Simulation summary

| Crystal | Symmetry | Method | Remark | Spin moment of vanadium [Bohr magnetons] | expt. |
|---|---|---|---|---|---|
| Magnéli phase V5O9 | P-1 | HSE06 | - | 1.52 | - |
| Heusler Ni2VSn | Fm-3m | BLYP | - | 1.22 | - |
| Ru2VSi | Fm-3m | r2SCANh | - | 1.01 | - |
| NaVSi2O6 pyroxene | - | revPBE | - | 1.49 | - |
| VCo3 | P63/mmc | r²SCAN | - | 1.20 | - |
| V2CAs MAX phase | - | LDA | - | 0.00 | - |
| VMoO5 | P4/n | HSE06+D3 | D3 may have made this false | 0.66 | ordered moment = 0.41 μB (for V, 2 K, neutron powder diffraction) |
| V5Ge3 | I4/mcm | rev-vdW-DF2 | - | 0.00 | - |